Computed values

Formula, Space group, System, Theory, Remark, E_form [eV atom⁻¹], measured
rhombohedral SnBiSbTe4, "R3m, No. 160", "2D sheet, layer count 1", r²SCAN, doubtful: it includes the strain energy of another functional's geometry, -0.2, -
cubic CsKSnCl6, "F-43m, No. 216", -, r²SCAN, doubtful: it includes the strain energy of another functional's geometry, -1.8, -
orthorhombic ordered W0.5Mo0.5Te2, "Pmn2_1, No. 31", "2D sheet, layer count 1", PET-OMAD-S (machine-learned potential), doubtful: it includes the strain energy of another functional's geometry, -0.1, -
monoclinic AlGaV2Se8, "C2, No. 5", -, PBEsol, -, -0.5, -
TeS2, C2, -, PBE+D3(BJ), -, 0.0, -
In5GaAl2Sb8, Imm2, -, LDA, -, -0.1, -
MnP-type NiSi, Pnma, -, LDA, -, -0.5, formation enthalpy -86.3 kJ/mol
VReSi4, C2/m, -, revPBE, doubtful: it includes the strain energy of another functional's geometry, -0.4, -